Q: What does AM05 give for B2AsP (P-4m2)?
A: The volume is 12.5 Å3/atom.

Q: What does GGA-PBEsol give for orthorhombic BaPb2O3 (Imma)?
A: The volume is 22.7 Å3/atom.

In experiments on unstrained P (Cmce), the volume is 19.03 Å³/atom (293 K, diffraction).
Task: estimate the r2SCAN+D3(BJ) result for orthorhombic P (phosphorus) (Amm2) (under biaxial strain of +1% in the (001) plane).
Answer: volume 21.4 Å3/atom

Q: What does HSE give for Ba2SrMn2O8 (R-3m) (-0.75% biaxial strain in the (0001) plane)?
A: The volume is 15.0 Å3/atom.

Task: estimate the GGA-PBEsol result for tetragonal MoW3O12 (P4).
Answer: volume 13.5 Å3/atom

Task: estimate the r²SCAN result for tetragonal NbGe2 (niobium digermanide) (I4/mmm).
Answer: volume 16.3 Å3/atom

Q: What does HSE give for orthorhombic CuPS (Pmn21)?
A: The volume is 16.2 Å3/atom.

Q: What does PET-OMat-S (machine-learned potential) give for tetragonal Rh3ZnGa2 (P4/mmm)?
A: The volume is 13.9 Å3/atom.

Q: What does r²SCAN give for Sr4N2Se (Cmcm)?
A: The volume is 24.1 Å3/atom.

Q: What does r2SCAN+rVV10 give for rhombohedral Cd3HgSe4 (R3m)?
A: The volume is 28.5 Å3/atom.

Q: What does HSE give for tetragonal BaPtCuGe2 (I-4m2)?
A: The volume is 21.2 Å3/atom.

Task: estimate the GGA-PBEsol result for trigonal B3AlAsSb3 (P3m1).
Answer: volume 19.0 Å3/atom

Task: estimate the PET-MAD-S 1.6 (machine-learned potential) result for LiZrIn6 (P4/mmm).
Answer: volume 22.2 Å3/atom

Q: What does HSE06+D3(BJ) give for 1T-hafnium diselenide (at 1 GPa)?
A: The volume is 23.2 Å3/atom.

Q: What does r²SCAN give for rhombohedral Mg2Cd5STe6 (R3m) (under biaxial strain of +2.4% in the (0001) plane)?
A: The volume is 34.2 Å3/atom.

Q: What does GGA-PBEsol give for cubic CaMgAgY (F-43m) (uniaxial [110] strain of +3.6%)?
A: The volume is 25.7 Å3/atom.

Task: estimate the HSE12s result for Ta3NbRh4 (I4/mmm).
Answer: volume 15.4 Å3/atom

As measured, Si (Ia-3) has a volume of 18.26 Å³/atom (diffraction).
Q: What does spline MEAM (force field) give for BC8 silicon?
A: The volume is 17.0 Å3/atom.

Task: estimate the DFT-LDA result for tetragonal ScRh2NiB (P4/mmm).
Answer: volume 12.5 Å3/atom

Task: estimate the HSE result for monoclinic Ta3W2Mo (P2/m).
Answer: volume 16.7 Å3/atom

In experiments on CaTe (Fm-3m), the volume is 31.93 Å³/atom (diffraction).
Task: estimate the PET-MAD-S 1.6 (machine-learned potential) result for rock-salt CaTe (Fm-3m).
Answer: volume 32.6 Å3/atom

Task: estimate the r2SCAN-L result for tetragonal YRh2NiB (P4/mmm) (uniaxial [100] strain of -2%).
Answer: volume 14.0 Å3/atom

Task: estimate the PET-OMAD-S (machine-learned potential) result for monoclinic InAl2GaAs2Sb2 (Pm).
Answer: volume 27.1 Å3/atom

Q: What does r²SCAN give for NbRhNi (P63/mmc)?
A: The volume is 13.9 Å3/atom.

Task: estimate the PET-OMAD-S (machine-learned potential) result for rhombohedral Mg2Cd3S5 (R3m) (under biaxial strain of -0.75% in the (0001) plane).
Answer: volume 23.7 Å3/atom

When Li5GaO4 (Pbca) is measured, the volume is 9.60 Å³/atom (diffraction).
Task: estimate the GGA-PBEsol result for monoclinic Li5GaO4 (pentalithium gallate) (P2/m).
Answer: volume 8.2 Å3/atom

Task: estimate the vdW-DF3-opt2 result for cubic YGa3 (Pm-3m).
Answer: volume 19.1 Å3/atom

As measured, AuSn2 (Pbca) has a volume of 23.88 Å³/atom (diffraction).
Task: estimate the GGA-PBEsol result for orthorhombic AuSn2 (Pnnm).
Answer: volume 24.8 Å3/atom

Task: estimate the HSE result for cubic CaYCuAl (F-43m).
Answer: volume 23.6 Å3/atom

Q: What does HSE give for rhombohedral Pb5SSe2Te2 (R3m)?
A: The volume is 30.8 Å3/atom.

Task: estimate the GGA-PBEsol result for hexagonal CaNiCuSi (P-6m2).
Answer: volume 16.9 Å3/atom

Q: What does optPBE-vdW give for monoclinic SnZrS3Se (Cm)?
A: The volume is 25.1 Å3/atom.